{"formula": "MoVTe4", "sg": "P-3m1", "case": "neutral Mo-on-Te antisite (site 3 of 4), 36-atom cell", "xc": "r2SCAN+rVV10", "remark": "doubtful", "average displacement of first-nearest-neighbor atoms away from the defect site [angstrom]": 0.216, "largest host-atom relaxation distance [angstrom]": 0.271}
{"formula": "ordered Cs₂Te₂.₅Se₀.₅", "sg": "#8", "xc": "DFT (r2SCAN)", "volumetric mass density [g/cm3]": 4.462, "average nearest-neighbour interatomic distance [angstrom]": 3.127, "a [angstrom]": 12.46, "lattice parameter b [angstrom]": 8.600, "unit cell dimension c [angstrom]": 8.672, "interaxial angle β in the conventional cell [deg]": 90.92}
{"formula": "CaFeP₂Ru", "sg": "#119", "case": "arsenic replacing phosphorus (As_P), substituted fraction x = 1/10", "xc": "hybrid DFT (HSE06)", "substitution energy [eV]": 0.8}
{"formula": "Sr4Pd3Au5Sn2Ge6", "sg": "Fmm2", "xc": "PET-OMAD-S (machine-learned potential)", "mean atomic volume [A^3/atom]": 21}
{"formula": "BRu₃Ta", "sg": "#221", "case": "tungsten replacing tantalum (W_Ta), substituted fraction x = 1/8", "xc": "DFT (r2SCAN)", "mean density of states in a window of roughly ±0.4 eV centred on EF [states/eV per atom]": 0.298}
{"formula": "Ga₄PdPtSc₂", "case": "(010)-cut slab, approximately 8 Å thick, indexed in the unit cell of the ordered structure", "xc": "HISS", "calculated band gap Eg [eV]": 0.0}
{"formula": "NbRu₆Ta₅", "sg": "#12", "case": "neutral tantalum vacancy (V_Ta) (site 1 of 3), periodic cell with 24 atoms", "xc": "DFT (r2SCAN)", "average displacement of first-nearest-neighbor atoms away from the defect site [angstrom]": 0.072, "largest host-atom relaxation distance [angstrom]": 0.221}
{"formula": "P₂Se₄Zr₅", "sg": "#12", "case": "scandium replacing zirconium (Sc_Zr) (site 1 of 3), substituted fraction x = 1/15", "xc": "PET-OMAD-S (machine-learned potential)", "remark": "doubtful: it includes the strain energy of another functional's geometry", "substitution energy [eV]": -0.7}
{"formula": "GaTaO₄ (gallium tantalate)", "sg": "#60", "xc": "DFT (r2SCAN)", "calculated widest band gap in the vicinity of the Fermi level [eV]": 3.555, "calculated HOMO-LUMO gap [eV]": 3.555, "experiment": "GaTaO4 (P2/c): band gap 4.61 eV (powder, diffuse reflectance)"}
{"formula": "CoCu₂Ni (112̄0)", "sg": "#160", "case": "film thickness 7.4 Å", "xc": "hybrid DFT (HSE06)", "remark": "doubtful: it includes the strain energy of another functional's geometry", "surface formation energy [J/m²]": 1.5}
{"formula": "Cu₂In₃Mg₃Rh (101̄0)", "sg": "#189", "case": "film thickness 13.1 Å", "xc": "DFT (r2SCAN)", "electron work function [eV]": 4.1}
{"formula": "Al₂Te₆Zn₃", "sg": "#146", "case": "neutral zinc interstitial (Znᵢ), 33-atom host supercell, chemical potentials taken from the elemental phases", "xc": "DFT (PBEsol)", "defect formation energy [eV]": 1.1}
{"formula": "BiCu₃O₄", "sg": "#223", "case": "sulfur replacing oxygen (S_O), substituted fraction x = 1/16", "xc": "DFT (PBEsol)", "mean density of states in a window of roughly ±0.4 eV centred on EF [states/eV per atom]": 0.408}
{"formula": "PS₂Y₃ (101̄0)", "sg": "#164", "case": "film thickness 13.5 Å", "xc": "DFT (r2SCAN)", "mean density of states in a window of roughly ±0.2 eV centred on EF [states/eV per atom]": 0.365}
{"formula": "ordered CdS₀.₅Se₀.₅ (001)", "sg": "#59", "case": "film thickness 7.8 Å", "xc": "HISS", "remark": "doubtful: it includes the strain energy of another functional's geometry", "surface formation energy [J/m²]": 0.5}
{"formula": "ordered Sr₂SnSb₀.₅P₁.₅", "sg": "#8", "xc": "DFT (r2SCAN)", "effective mass of electrons [mₑ]": 0.38}